DFT results

monoclinic HgS (C2) by rVV10 => mean atomic volume 25.1 Å³/atom [experimental value: HgS (F-43m): volume 25.05 Å³/atom (diffraction)]
YNiBi (P63/mmc) by TPSS => formation energy from the elements -0.53 eV per atom
hexagonal Hf2S (P63/mmc), biaxial ε_∥ = -1.5%, (0001) plane by MS-B86bl => mean atomic volume 18.8 Å³/atom
Rh2O3(II)-type In2O3, biaxial ε_∥ = +1.5%, (010) plane by PBE0-1/3 => theoretical E_g 3.96 eV [experimental value: unstrained In2O3 (cubic bixbyite, Ia-3): band gap 2.9 eV]